Calculated properties

With PET-MAD-S 1.6 (machine-learned potential), we obtain for monoclinic KHSe in P21/m, monoclinic (remark: doubtful: it relaxed to a cell whose proportions differ from the given one's by over 8%) an average volume per atom of 26 Å3/atom.

With DFT-HSE06, we obtain for tetragonal MgY2 in I4/mmm, tetragonal (biaxially strained by +2.25% in the (100) plane) an average volume per atom of 31 Å3/atom.

Calculations on CO2 in Pa-3 (at 1 GPa) with HSE06+D3 yield an average volume per atom of 14 Å3/atom. Experimentally, CO2 (Pa-3) at ambient pressure has a volume of 14.82 Å³/atom (150 K, diffraction).

Calculations on tetragonal magnesium dicarbide in P42/mnm, tetragonal (biaxially strained by +1.5% in the (100) plane) with DFT-HSE06 yield an average volume per atom of 13 Å3/atom.

Calculations on trigonal CoAuCu4Sn6 in P-3m1, trigonal (at 10 GPa) with SevenNet-l3i5 (machine-learned potential) yield an average volume per atom of 18 Å3/atom.

Calculations on tetragonal ZnCoS2 in P-4m2, tetragonal with r²SCAN+rVV10 yield an average volume per atom of 19 Å3/atom.

With DFT-PBEsol, we obtain for hexagonal ordered Hf0.25Zr0.75P in P-6m2, hexagonal an average volume per atom of 18 Å3/atom.

With MACE-MPA-0 (machine-learned potential), we obtain for orthorhombic Sc2NiGa2 in Amm2, orthorhombic an average volume per atom of 17 Å3/atom.

Calculations on rhombohedral PtAl in R-3m, rhombohedral with DFT-PBEsol yield an average volume per atom of 15 Å3/atom.

With DFT-PBEsol, we obtain for tetragonal CaCuTe2 in P4/mmm, tetragonal an average volume per atom of 26 Å3/atom.

Calculations on TiTaMo5 in Fmm2 with EAM (force field) yield an average volume per atom of 16 Å3/atom.

Calculations on monoclinic NbWMoSe6 in Cm, monoclinic (biaxially strained by -3% in the (010) plane) with r²SCAN+D3(BJ) yield an average volume per atom of 20 Å3/atom.

With PET-OMAD-S+D3(BJ) (machine-learned potential), we obtain for orthorhombic ScSCl in Pmmn, orthorhombic an average volume per atom of 21 Å3/atom.

Calculations on rhombohedral Li2SiSO6 in R3, rhombohedral with PBE0+SOC yield an average volume per atom of 8 Å3/atom.

Calculations on cubic indium mononitride in F-43m, cubic with MS-PBEl yield an average volume per atom of 16 Å3/atom. When InN (P63mc) is measured, the volume is 15.39 Å³/atom (diffraction).

With DFT-r2SCAN, we obtain for tetragonal La2Sb4O8BrCl in I4/mmm, tetragonal an average volume per atom of 17 Å3/atom.

Calculations on CdI2-type titanium(IV) telluride (uniaxial [11-20] strain of -1%) with vdW-DF2 yield an average volume per atom of 31 Å3/atom. In experiments on unstrained TiTe2 (P-3m1), the volume is 26.76 Å³/atom (diffraction).

Calculations on rhombohedral ordered Hf0.2Ti0.8C in R-3m, rhombohedral with SevenNet-l3i5 (machine-learned potential) yield an average volume per atom of 11 Å3/atom.

With MACE-MPA-0 (machine-learned potential), we obtain for BaGe3Te4 in Pm an average volume per atom of 32 Å3/atom.

Calculations on trigonal dithallium sulfide in P-3m1, trigonal with PET-OMAD-S (machine-learned potential) yield an average volume per atom of 29 Å3/atom. Experiment gives Tl2S (P-3m1) a volume of 28.71 Å³/atom (diffraction).

Calculations on monoclinic Y6As2SbBi3 in C2/m, monoclinic with DFT-r2SCAN yield an average volume per atom of 29 Å3/atom.

With DFT-PBEsol, we obtain for Ag9Li in P4/m an average volume per atom of 16 Å3/atom.

With DFT-r2SCAN, we obtain for tetragonal ordered Ge0.5Si0.5O2 in I41md, tetragonal (biaxially strained by +1.5% in the (001) plane) an average volume per atom of 9 Å3/atom.

With PET-OMat-S (machine-learned potential), we obtain for tetragonal WIrNi2Ge2 in P4mm, tetragonal an average volume per atom of 14 Å3/atom.